We ran r²SCAN on AsBGaSb [No. 156] and found that its density of states within about 0.4 eV of the Fermi energy is 0.073 states/eV per atom. We ran LDA+U on S₄SnV [No. 156] (-2.25% (0001) biaxial strain) and found that its largest local magnetic moment (spin contribution) is 1.336 μ_B. When InGa4AlP6 [R3] is calculated with r2SCAN+D4, the ΔEf is -0.51 eV/atom. We ran HSE06 on Hf₂SSeTe₆W₂ [No. 6] (at the lattice parameters of W₂Mo₂SeSTe₆) and found that its theoretical VBM–CBM gap is 0.00 eV. When NaBiTi2O6 [P4/mmm] is calculated with r²SCAN (remark: doubtful: it includes the strain energy of another functional's geometry), the ΔEf is -2.57 eV/atom. We ran GGA-PBEsol on Ca₃O₄Pb [No. 12] (remark: doubtful) and found that its orientationally averaged effective hole mass (harmonic average) is 4.746 m₀. When CdZnTe2 [R3m] (+2% biaxial strain in the (0001) plane) is calculated with GLLB-SC, the orientationally averaged effective hole mass (harmonic average) is 0.624 m₀. When CsCuF₄Li [No. 123] is calculated with HSEsol, the net magnetization is 0.14 μ_B/atom. When O₅PbS₂ [No. 14] (+2% (001) biaxial strain) is calculated with TPSS, the theoretical VBM–CBM gap is 3.87 eV. We ran PET-OMat-S (machine-learned potential) on Fe₅Ni [No. 65] (+6.75% shear, axes [100] and [010]) and found that its total energy per atom referenced to zero strain is 6.809 meV/atom and its stress in shear is 2.775 GPa. When AlNi₃ [No. 225] (3 GPa) is calculated with LAK, the volume per atom is 11.3 Å3/atom. When Ba₂O₆PbTi [No. 38] (under uniaxial strain of -4.5% in the [100] direction, other dimensions fixed) is calculated with GGA-PBEsol, the orientationally averaged effective hole mass (harmonic average) is 0.740 m₀, the total energy per atom referenced to zero strain is 24.54 meV/atom and the longitudinal stress in uniaxial tension (+) or compression (−) is -12.72 GPa. We ran LDA on Ba2CaMoO6 [Fm-3m] and found that its compression modulus is 136 GPa. When MgPbS₂ [No. 160] is calculated with GGA-PBEsol, the volume per atom is 27.7 Å3/atom. We ran RPBE on Ba2ZrPbO6 [P4/mmm] (remark: doubtful) and found that its orientationally averaged effective hole mass (harmonic average) is 1.535 m₀. When InNO₄ [No. 154] is calculated with HSE06@PBE, the theoretical VBM–CBM gap is 3.35 eV. When CGaGeTa [No. 156] is calculated with GGA-PBE, the volume per atom is 17.5 Å3/atom. When NS₃Zn [No. 12] is calculated with PBE+D3(BJ), the volume per atom is 16.7 Å3/atom. When SnWO5 [I4mm] is calculated with MACE-MPA-0 (machine-learned potential), the volume per atom is 19.4 Å3/atom. We ran GFN1-xTB (tight binding) on Al₄As₂PSb [No. 25] (uniaxial strain ε = +2.4% along [100]) and found that its total energy per atom referenced to zero strain is 3.011 meV/atom and its longitudinal stress in uniaxial tension (+) or compression (−) is 1.757 GPa. We ran GGA-PBE on NbO₄Ti [No. 119] (under uniaxial strain of +1.5% in the [100] direction, other dimensions fixed) and found that its net magnetization is 0.11 μ_B/atom. We ran GGA-PBEsol on Ni₃S₂Tl₂ [No. 166] and found that its volume per atom is 16.6 Å3/atom. We ran r²SCAN on MoRu [No. 187] (remark: without LO-TO splitting) and found that its maximum zone-center phonon frequency (no LO-TO splitting) is 138 cm^-1. When F₃Lu [No. 164] (uniaxial strain ε = -2.4% along [0001]) is calculated with PBE+D3, the volume per atom is 13.9 Å3/atom. We ran GGA-PBE on AgAlSb4O12 [P2/m] and found that its cell length a is 4.595 Å, its b lattice parameter is 9.193 Å, its lattice constant c is 5.281 Å, its crystallographic density Dx is 6.061 g cm⁻³, its mean nearest-neighbour distance is 2.016 Å and its lattice parameter β (conventional cell) is 91.69 °. We ran GGA-PBE on Hg₃S₂Se [No. 156] and found that its wavenumber of the lowest-lying optical phonon at the Brillouin zone centre (negative if imaginary) is 20.52 cm^-1. We ran PET-OMat-S+D3(BJ) (machine-learned potential) on α-N₄Si₃ [No. 159] and found that its ΔEf is -1.28 eV/atom. Experiment gives N4Si3 (P31c) a formation enthalpy of -1.227 eV/atom (α). We ran GGA-PBEsol on TaCoAl10 [R-3] and found that its crystallographic density Dx is 4.639 g cm⁻³, its mean nearest-neighbour distance is 2.677 Å, its cell length a is 4.914 Å, its lattice constant c is 26.17 Å and its average Ta-site bond length (12 nearest neighbors) is 2.804 Å. When VMoSSe3 [P3m1] is calculated with LDA, the theoretical VBM–CBM gap is 0.00 eV. When MoReS₄ [No. 187] (6 GPa) is calculated with MS2, the density of states within about 0.2 eV of the Fermi energy is 0.542 states/eV per atom. We ran GGA-PBE on AlSb [F-43m] and found that its volume per atom is 30.1 Å3/atom. Experiment gives it a volume of 28.86 Å³/atom (diffraction). We ran GGA-PBEsol on HPTe₃ [No. 148] and found that its density of states within about 0.2 eV of the Fermi energy is 0.458 states/eV per atom.